Simulation summary

When monoclinic ordered Mg0.5Cd0.25Zn0.25O (C2/m) is calculated with DFT (PBEsol) (remark: doubtful), the harmonic average of the effective mass of holes over crystal directions is 1.046 m₀.
We ran DFT (PBEsol) on monoclinic Co-Ni-Cu-Sn compound CoNi2Cu3Sn2 (Pm) and found that its enthalpy of formation is -0.06 eV per atom.
We ran DFT (PBE) on cubic FePt (iron platinum) (Pm-3m) (remark: not the ground state) and found that its V/N is 14.3 Å3/atom. When FePt (P4/mmm) is measured, the volume is 13.70 Å³/atom (diffraction).
When rhombohedral Ba-Au compound Ba3Au2 (R-3) (under biaxial strain of -1% in the (0001) plane) is calculated with CHGNet 0.3.0 (machine-learned potential), the ΔE vs. the undeformed cell is 0.639 meV/atom and the average in-plane stress (σxx + σyy)/2 (tensile > 0) is -0.269 GPa.
We ran SevenNet-0 (machine-learned potential) on trigonal calcium lead bromide (Ca2PbBr6) (P-3m1) and found that its V/N is 31.9 Å3/atom.
We ran DFT (PBE) on tetragonal ordered InSb0.5P0.5 (P-4m2) (remark: doubtful) and found that its elastic stiffness constant C44 is 29.57 GPa, its Poisson's ratio (Hill) is 0.292, its empirically predicted hardness HV is 3.346 GPa, its longitudinal wave velocity of the polycrystalline aggregate is 3.851 km/s, its transverse sound velocity vt of the polycrystalline aggregate is 2.087 km/s and its Debye temperature derived from elastic moduli is 220.2 K.
We ran TASK on orthorhombic Cd2HgS2Se (Imm2) and found that its me* is 0.15 m₀.
When trigonal ordered Sn0.125Ge0.875 (P3m1) is calculated with GFN1-xTB (tight binding), the V/N is 25.2 Å3/atom.
We ran DFT (PBEsol) on TaSiAs (P4/nmm) (-0.5% biaxial strain in the (001) plane) and found that its V/N is 15.8 Å3/atom. When unstrained TaSiAs (P4/nmm) is measured, the volume is 16.03 Å³/atom (diffraction).
When Si4CGe3 (Amm2) (+1% uniaxial strain along [010]) is calculated with MACE-MPA-0 (machine-learned potential), the ΔE vs. the undeformed cell is 0.609 meV/atom and the uniaxial stress σ (positive in tension) is 1.062 GPa.
We ran DFT (PBEsol) on HfZr3O8 (Pmm2) (-2.4% uniaxial strain along [010]) and found that its me* is 0.80 m₀.
We ran DFT (PBE) on monoclinic ordered Sc0.75In0.25N (C2/m) (C2/m configuration, 46% heteroatomic pairs) and found that its enthalpy of formation is -1.32 eV per atom.
We ran PET-OMAD-S (machine-learned potential) on monoclinic GaB3N4 (C2/m) (remark: doubtful: it includes the strain energy of another functional's geometry) and found that its enthalpy of formation is -0.75 eV per atom.
We ran EAM (force field) on Fe5Co4Ni (P4/mmm) and found that its lowest Γ-point phonon frequency excluding acoustic modes (imaginary reported as negative) is 88.08 cm⁻¹.
When MnP-type NiSi (Pnma) (+1.6% biaxial strain in the (001) plane) is calculated with DFT (PBE) (remark: doubtful: the k-mesh, or the interpolation on it, may be too coarse), the DOS within ~0.2 eV of EF is 0.255 states/eV per atom.
We ran PW91 on rhombohedral chromium iron oxide (CrFeO3) (R32) (under biaxial strain of +0.75% in the (11-20) plane) and found that its net spin moment is 0.00 μB/atom.
We ran r2SCAN meta-GGA on WO (Pm-3m) and found that its bulk modulus K is 326 GPa.
When 2H-tungsten diselenide (under biaxial strain of +2.4% in the (0001) plane) is calculated with vdW-DF-C09, the V/N is 21.1 Å3/atom. Experimentally, unstrained WSe2 (P63/mmc) has a volume of 20.15 Å³/atom (diffraction).
When tetragonal Ti-Nb-Ru-Al compound TiNbRu4Al2 (P4/mmm) (under biaxial strain of -2% in the (001) plane) is calculated with LAK, the DOS within ~0.2 eV of EF is 0.549 states/eV per atom.
When hexagonal magnesium cobalt germanide (MgCo6Ge6) (P6/mmm) is calculated with DFT (PBEsol), the enthalpy of formation is -0.32 eV per atom.
When tetragonal PbTiO2Te (P4mm) is calculated with HSE06 hybrid DFT, the calculated minimum vertical band gap is 1.178 eV.
We ran DFT (PBEsol) on monoclinic magnesium cadmium zinc oxide (MgCd2Zn3O6) (Cm) (+3.6% equibiaxial strain in (100), other strain components zero) and found that its me* is 0.11 m₀.
When hexagonal Ag3I2Br (P-6m2) is calculated with DFT (PBEsol) (remark: doubtful), the average high-frequency dielectric constant is 7.226.
We ran PET-OMat-S (machine-learned potential) on Ru4RhCoAl6 (P4mm) (+2.25% biaxial strain in the (001) plane) and found that its ΔE vs. the undeformed cell is 13.17 meV/atom and its average in-plane stress (σxx + σyy)/2 (tensile > 0) is 6.953 GPa.